Simulation summary

r²SCAN gives theta-tantalum(III) nitride a V/N of 10.8 Å³ per atom. In the lab, it shows a volume of 10.78 Å³/atom (diffraction). r²SCAN+rVV10 predicts that ScGa2CrSe6 (P3m1) (remark: the magnetic order is undecided) has a maximum local magnetic moment of 2.97 μB, a μ<sub>0M</sub> of 0.15 T and an energy advantage of parallel spin alignment over the best alternative arrangement of 0.0 meV per magnetic atom. spin-polarised G0W0 from HSE06 predicts that VSbO4 (I41md) (start: HSE06) has a HSE06+G0W0 offset of the lowest empty d level above the conduction band minimum of 1.14 eV. r²SCAN gives LiCo<sub>2</sub>Rh intermetallic (#12) a heat of formation of -0.06 eV per atom. r²SCAN+rVV10 predicts that Br<sub>8</sub>GeSb (#5) (NSP calculation) has a V/N of 32.7 Å³ per atom. r²SCAN predicts that YMn3O5 (R-3m) has a K<sub>0</sub> of 146 GPa. r²SCAN predicts that calcium silver oxide (CaAg<sub>4</sub>O<sub>3</sub>) (#2) has a heat of formation of -0.90 eV per atom. r²SCAN gives the (20-21) surface of Co3Ni (P63/mmc) a surface energy of 2.57 J/m^2. r²SCAN gives AsFeInO (#129) a maximum local magnetic moment of 2.87 μB, a μ<sub>0M</sub> of 0.00 T, an absolute value of the spin polarization at E<sub>F</sub> of 0.00 % and an energy advantage of parallel spin alignment over the best alternative arrangement of -210.6 meV per magnetic atom. r²SCAN+rVV10 predicts that strontium diiodide (#61) has a mass density of 4.59 g/cc, an energy relative to competing phases of -691 meV atom⁻¹ and a cohesive energy of the solid of 3.56 eV per atom. Experimentally, it has a density of 4.5 g/cm³ (single crystal, approximate) and a cohesive energy of 234.3 kcal/mol (298 K). r²SCAN gives Al<sub>2</sub>BaO<sub>6</sub>Te (#2) a net magnetization of 0.00 μ_B/atom. r²SCAN+U gives MgO<sub>6</sub>SiY<sub>2</sub> (#4) a mass density of 4.40 g/cc.